First-principles data

CuPt-ordered GaInP₂ (R3m), -1.5% (0001) biaxial strain | GLLB-SC | orientationally averaged effective hole mass (harmonic average) 0.231 m_e
delta-Ni2Al3 (P-3m1) | DFT (PBE) | lowest optical phonon frequency at Γ (imaginary shown as negative) 194.6 cm⁻¹
monoclinic Co₃Pt₂PdO₆ (C2/m), P = 4 GPa | DFT (r2SCAN) | lattice parameter a 4.865 angstrom | unit cell dimension b 8.427 angstrom | lattice constant c 6.136 angstrom | density 10.53 g/cm³ | mean nearest-neighbour (NN) spacing 1.913 angstrom | shortest Co–neighbor distance in the first coordination shell 1.885 angstrom
orthorhombic TiZrO₄ (Cmmm), -1.6% (100) biaxial strain | DFT (PBE) | calculated smallest direct gap 2.393 eV; vs expt.: unstrained TiZrO4 (alloy, Pbcn): band gap 3.65 eV (diffuse reflectance at room temperature)
WCr3O12 (Pm), +3% biaxial strain in the (001) plane, other dimensions held | DFT (PBEsol) | calculated band-gap energy 1.08 eV
cubic BiBaO₃ (Fm-3m) | DFT (PBEsol) | D(E) averaged from about 0.2 eV below to about 0.2 eV above EF 0.093 states/eV per atom | ΔE relative to C2/m 24.81 meV/atom
orthorhombic Sn₃SrBa₂O₉ (Cmmm) | DFT (PBEsol) | conduction-band effective mass 0.17 m_e
tetragonal ZnMgO₂ (P-4m2), +2.4% (001) biaxial strain | MACE-MPA-0 (machine-learned potential) | total energy per atom referenced to zero strain 3.891 meV/atom | mean in-plane stress (negative in compression) 2.113 GPa
gamma''-FeN | DFT (PBE) | volume per atom 9.5 Å³ per atom; vs expt.: volume 9.99 Å³/atom (diffraction)
trigonal AlYN₂ (P3m1) | DFT (PBEsol) | orientationally averaged effective hole mass (harmonic average) 1.924 m_e
orthorhombic BaI₂, [100] axis strained by +2.25%, remaining dimensions unchanged | DFT (PBE) | mean nearest-neighbour (NN) spacing 3.553 angstrom | shortest Ba–neighbor distance in the first coordination shell 3.542 angstrom | longest Ba bond length in the first coordination shell 3.654 angstrom
Sc2LaAlO6 (R3) | HSE03 | calculated band-gap energy 5.57 eV
orthorhombic CuCdMgO₃ (Cmcm) | WC (remark: doubtful: it includes the strain energy of another functional's geometry) | formation energy -1.41 eV/atom
rhombohedral CoRh (R-3m) | PET-OMat-S (machine-learned potential) | volume per atom 12.7 Å³ per atom
InN (F-43m) | hybrid DFT (HSE06) | calculated smallest direct gap 0.473 eV; vs expt.: band gap 0.61 eV (zincblende, direct)
Pb2GeSi (C2/m) | DFT (r2SCAN) | volume per atom 30.7 Å³ per atom
alpha-NaH2N (Fddd) | DFT (PBEsol) | calculated smallest direct gap 1.877 eV
tetragonal CuNi₂Co (P4mm), -3% (001) biaxial strain | DFT-LDA | magnetic moment 0.61 μB/atom
cubic SnZrCa₂O₆ (Fm-3m) | mBJ | calculated band-gap energy 5.45 eV
hexagonal CdPbS₂ (P-6m2) | DFT-LDA (remark: doubtful: it includes the strain energy of another functional's geometry) | formation energy -0.34 eV/atom
NiSi (Pmmn), +2.4% uniaxial strain along [010] | DFT-LDA | D(E) averaged from about 0.2 eV below to about 0.2 eV above EF 0.262 states/eV per atom | average Fermi velocity 5.789 10⁵ m/s | total energy per atom referenced to zero strain 1.395 meV/atom | applied uniaxial stress (σ > 0 for tension) 1.727 GPa
Au4In3Sn (Pmm2), +1.5% biaxial strain in the (010) plane | DFT (PBE) | lattice parameter a 3.894 angstrom | unit cell dimension b 4.233 angstrom | lattice constant c 10.81 angstrom | density 11.66 g/cm³ | mean nearest-neighbour (NN) spacing 2.851 angstrom | shortest Sn–neighbor distance in the first coordination shell 2.845 angstrom
wurtzite LiCl, +1.6% [0001] uniaxial strain | PBE0 | calculated smallest direct gap 8.056 eV; vs expt.: unstrained LiCl (rock salt, Fm-3m): band gap 9.4 eV (mostly low-temperature values)
GaTe, 2D form | PBE0@PBE | calculated band-gap energy 2.88 eV